## Zr2VCN2 (P-3m1)
DFT-r2SCAN results
remark: doubtful
volume: 11.2 Å³ per atom

## CdCl2-type Br2Cd, +1.2% biaxial strain in the (0001) plane
PET-OMat-S+D3(BJ) (machine-learned potential) results
volume: 29.7 Å³ per atom

## wurtzite ZnS (P63mc), at 7.5 GPa
Stillinger-Weber (force field) results
volume: 18.6 Å³ per atom
measured: ZnS (P63mc) at ambient pressure: volume 19.81 Å³/atom (diffraction)

## SrCa3S4 (Pm-3m)
PET-MAD-S 1.6 (machine-learned potential) results
volume: 24.4 Å³ per atom

## B2 AgSc
DFT-PBEsol results
volume: 19.4 Å³ per atom
measured: volume 19.86 Å³/atom (diffraction)

## Al3AsP2 (#119)
DFT-PBEsol results
volume: 21.3 Å³ per atom

## PtSiTi (#216)
PET-OMat-S (machine-learned potential) results
volume: 17.1 Å³ per atom

## V (Im-3m)
DFT-PBE results
volume: 13.5 Å³ per atom
measured: volume 13.85 Å³/atom (300 K, diffraction)